{"formula": "SnAlV₆", "sg": "#148", "xc": "HSEsol", "theoretical E_gap [eV]": 0.00}
{"formula": "CrNa₃H₆", "sg": "#12", "xc": "DFT (PBEsol)", "theoretical E_gap [eV]": 1.79}
{"formula": "ordered Ge₀.₂₅Sn₀.₇₅S₁.₂₅Te₀.₇₅", "sg": "#156", "xc": "HSE06+D3(BJ)", "theoretical E_gap [eV]": 0.00}
{"formula": "Ag₃LiNaKP₂", "sg": "#160", "xc": "r2SCAN meta-GGA", "theoretical E_gap [eV]": 0.75}
{"formula": "Sr4PdAu3", "sg": "Pmm2", "xc": "HSE06 hybrid DFT", "theoretical E_gap [eV]": 0.00}
{"formula": "AlGa₂Ni₄Lu", "sg": "#166", "xc": "MS-PBEl", "theoretical E_gap [eV]": 0.00}
{"formula": "K2TeI6", "sg": "I4/m", "xc": "mTASK", "theoretical E_gap [eV]": 2.46, "measured": "K2TeI6 (P21/c): optical gap = 1.38 eV (optical)"}
{"formula": "BaCuTeF", "sg": "P4/nmm", "xc": "PBE0", "theoretical E_gap [eV]": 2.58, "measured": "band gap = 2.3 eV"}
{"formula": "Mg₂Ba₂Sb₃", "sg": "#12", "case": "+1% [001] uniaxial strain", "xc": "HSE12s", "theoretical E_gap [eV]": 0.66}
{"formula": "NiSr₂O₃Cl", "sg": "#129", "xc": "HSE06 hybrid DFT", "theoretical E_gap [eV]": 0.00}
{"formula": "CdLi₂SiS₂Se₂", "sg": "#42", "xc": "DD-RSH-CAM", "theoretical E_gap [eV]": 3.48}
{"formula": "rocksalt RbF", "case": "+2% strain along [001], no Poisson relaxation", "xc": "GW (G0W0@PBE)", "theoretical E_gap [eV]": 8.99, "measured": "unstrained RbF (Fm-3m): band gap = 10.4 eV"}
{"formula": "ordered In₀.₂Al₀.₈P₀.₈As₀.₂", "sg": "#82", "case": "in the unit cell of GaAl₄P₄As", "xc": "DD-r2SCANH", "theoretical E_gap [eV]": 2.43}
{"formula": "Cu₆SiO₈", "sg": "#225", "case": "at 6 GPa", "xc": "PBEsol+DMFT", "theoretical E_gap [eV]": 1.97}
{"formula": "CuAl2-type FeGe₂", "xc": "PBEsol+DMFT", "theoretical E_gap [eV]": 0.00, "measured": "band gap = 0 eV (metallic, no gap)"}
{"formula": "U₂O₂Te", "sg": "#139", "xc": "HISS", "remark": "doubtful", "theoretical E_gap [eV]": 0.00}
{"formula": "Mo₂TiS₂Se₄", "sg": "#156", "xc": "DFT-LDA", "theoretical E_gap [eV]": 0.00}
{"formula": "NiAs-type ScTe", "xc": "MS1", "theoretical E_gap [eV]": 0.00}
{"formula": "Be₂SrNa₂F₈", "sg": "#166", "xc": "DD-PBE0", "theoretical E_gap [eV]": 13.01}
{"formula": "Sn₂Au₃Co₃", "sg": "#115", "xc": "HISS", "theoretical E_gap [eV]": 0.00}
{"formula": "ZrCu₂BeS₄", "sg": "#40", "xc": "HSE06 hybrid DFT", "theoretical E_gap [eV]": 1.44}
{"formula": "C40 CrSi₂", "case": "+1% strain along [0001], no Poisson relaxation", "xc": "DFT-LDA", "theoretical E_gap [eV]": 0.32, "measured": "unstrained CrSi2 (C40 hexagonal, P6222): band gap = 0.35 eV (indirect)"}
{"formula": "CoRu₆Mo", "sg": "#35", "case": "+0.8% [010] uniaxial strain", "xc": "r2SCAN meta-GGA", "theoretical E_gap [eV]": 0.00}
{"formula": "DyAgCu4", "sg": "F-43m", "case": "-1% biaxial strain in the (111) plane", "xc": "DFT (PBEsol)", "theoretical E_gap [eV]": 0.00}